Zr3N (P6322) / DFT (r2SCAN) / mean atomic volume 18.3 Å³ per atom
Hf₂AgN (#194) / hybrid DFT (HSE06) / mean atomic volume 16.2 Å³ per atom
ZnAlSbTe (Pmm2) / r2SCAN+rVV10 / mean atomic volume 28.7 Å³ per atom
YAgTeS (#4) / DFT (r2SCAN) / mean atomic volume 25.7 Å³ per atom
monoclinic AlNbO₄ / hybrid DFT (HSE06) / mean atomic volume 11.7 Å³ per atom
ordered Mg₀.₂₅Cd₀.₇₅Te (#215) / r2SCAN+rVV10 / mean atomic volume 34.3 Å³ per atom
Ca₃H₅Cl (#63) / DFT (r2SCAN) / mean atomic volume 13.7 Å³ per atom
Ag₂ZrTe₃ (#12) / DFT (r2SCAN) / mean atomic volume 28.6 Å³ per atom
Sr₃LaO₄ (#12) / DFT (r2SCAN) / mean atomic volume 17.1 Å³ per atom
Mn₃Ru₂Si₃ (#193) / DFT (r2SCAN) / mean atomic volume 13.6 Å³ per atom
Tl₄Si₅O₁₂ (#15) / PBE0 / mean atomic volume 17.4 Å³ per atom [experimental value: volume = 16.57 Å³/atom (293 K, diffraction)]
PdHg (#198) / DFT (r2SCAN) / mean atomic volume 18.1 Å³ per atom [experimental value: PdHg (P4/mmm): volume = 16.95 Å³/atom (diffraction)]
Hf₂CoPd (#225) / DFT (r2SCAN) / mean atomic volume 17.1 Å³ per atom
Ca₃Zr₄V(AsO₄)₈ (#42) / B3LYP / mean atomic volume 12.5 Å³ per atom
Ba3GeCl2 (C2/m) / r2SCAN+rVV10 / mean atomic volume 36.0 Å³ per atom
Hf₄CoAg (#216) / DFT (r2SCAN) / mean atomic volume 19.2 Å³ per atom
NbBe (#221) / r2SCAN+rVV10 / mean atomic volume 13.4 Å³ per atom
Li3Pt3As2 (I213) / DFT (r2SCAN) / mean atomic volume 23.4 Å³ per atom
Mg17GaAl11 (Cm) / MS2 / mean atomic volume 19.7 Å³ per atom
Sr₂NBr (#166) / r2SCAN+rVV10 / mean atomic volume 24.2 Å³ per atom [experimental value: volume = 24.37 Å³/atom (diffraction)]
CoRh₃Al₁₀ (#194) / DFT (r2SCAN) / mean atomic volume 14.6 Å³ per atom
Cu₂MgSiTeSe₃ (#31) / r2SCAN+rVV10 / mean atomic volume 23.0 Å³ per atom
KAsO₃ (#19) / DFT (r2SCAN) / mean atomic volume 17.6 Å³ per atom [experimental value: KAsO3 (P21/c): volume = 17.18 Å³/atom (100 K, diffraction)]
Ag24RhSb7O32 (P1) / DFT (r2SCAN) / mean atomic volume 13.8 Å³ per atom
orthorhombic perovskite LaYO₃ / HSEsol / mean atomic volume 14.8 Å³ per atom
HoBiSe₃ (#62) / r2SCAN+rVV10 / mean atomic volume 28.6 Å³ per atom
CdZrF₆ (#148), treated as non-magnetic / r2SCAN+rVV10 / mean atomic volume 15.0 Å³ per atom
Ag₅Zn₈ (#217) / DFT (r2SCAN) / mean atomic volume 15.4 Å³ per atom [experimental value: volume = 15.62 Å³/atom (diffraction)]
Ta₁₆AgC₈As₇ (#187) / DFT (r2SCAN) / mean atomic volume 14.2 Å³ per atom
Ag8Hg3PdSn4Se16 (Cm) / r2SCAN+rVV10 / mean atomic volume 27.2 Å³ per atom
SrV₂O₅ (#59) / r2SCAN+rVV10 / mean atomic volume 12.9 Å³ per atom
Cu16FeMo7O32 (P1) / DFT (r2SCAN) / mean atomic volume 12.9 Å³ per atom